First-principles data

formula & space group & case & functional & result & measured \\
\hline
WAu7 & Fm-3m & - & DFT (PBEsol) & energy of formation 0.4 eV per atom & - \\
Ta5W2 & C2/m & - & HSE06 hybrid DFT & theoretical band gap 0.0 eV & - \\
trigonal CuPd$_{2}$In$_{2}$ & P$\bar{3}$m1 & - & r2SCAN meta-GGA & density of states within about 0.2 eV of the Fermi level 0.400 states/eV per atom & - \\
tetragonal BaSrMnO$_{4}$ & I4mm & - & MACE-MPA-0 (machine-learned potential) & bulk modulus 91 GPa & - \\
C24H56BiI9N4 & P-1 & +1.5% uniaxial strain along [010] & r2SCAN meta-GGA & volume 13 Å³ per atom & unstrained C24H56BiI9N4 (P-1): volume = 12.49 Å³/atom (290 K, diffraction) \\
trigonal ordered CuCNTe$_{0.5}$Se$_{0.5}$ & P3m1 & - & MACE-MPA-0 (machine-learned potential) & volume 22 Å³ per atom & - \\
tetragonal Ni$_{2}$CuAl & P4/mmm & - & DFT (PBEsol) & bulk modulus 189 GPa & - \\
trigonal Ag$_{2}$CrO$_{2}$ & P$\bar{3}$m1 & uud spin arrangement & r2SCAN meta-GGA & net moment 0.2 μB per atom & - \\